Computed values

r2SCAN gives fcc Ir [Fm-3m] an atomic volume of 14.2 Å³/atom. When it is measured, the volume is 14.15 Å³/atom (diffraction).
r²SCAN+rVV10 gives trigonal ordered ZrSnS3.5Se0.5 [P3m1, no. 156] a m_e* of 0.61 m_0.
r2SCAN predicts that an atomically thin sheet of tungsten molybdenum rhenium sulfide WMoReS6 (uniaxial strain of +2.4% in the sheet plane, transverse to the shortest primitive vector) has an E_vac − E_F of 4.49 eV.
r²SCAN+D3(BJ) gives cubic Li-In compound Li3In [Fm-3m, no. 225] a DOS within ~0.2 eV of E_F of 0.364 states/eV per atom, an average v_F of 9.197 10⁵ m/s, a Hill shear modulus of 16.75 GPa, a polycrystalline Young's modulus (Hill) of 41.71 GPa, a c11 of 36.45 GPa and a c12 of 22.64 GPa.
PBEsol gives rhombohedral ordered KCl0.5Br0.5 [R-3m, no. 166] (under biaxial strain of +2.25% in the (0001) plane, other dimensions fixed) a wavenumber of the lowest-lying optical phonon at the Brillouin zone centre (negative if imaginary) of 79.27 cm^-1.
rVV10 gives trigonal C7Ge5 [P3m1, no. 156] (under an applied pressure of 1 GPa) a lattice constant a of 2.972 angstrom, a cell length c of 18.53 angstrom, a ρ of 5.238 g cm⁻³, a ⟨d_NN⟩ of 1.822 angstrom, a smallest first-neighbour distance of germanium of 1.911 angstrom and a distance from Ge to its farthest first-shell neighbor of 2.572 angstrom.
PW91 predicts that ZnCuO2 [P4/mmm] (remark: doubtful: it includes the strain energy of another functional's geometry) has a ΔH_f of -0.86 eV/atom.
WC predicts that 2H-CSi [P63mc, no. 186] (wurtzite starting geometry) has an atomic volume of 10.5 Å³/atom. When it is measured, the volume is 10.34 Å³/atom (diffraction).